Calculated properties

As measured, MgCl2 (P-3m1) has a volume of 22.68 Å³/atom (diffraction). MgCl2 [P42/mnm, tetragonal] was studied in PET-OMAD-S (machine-learned potential), where its average volume per atom equals 22 A^3/atom.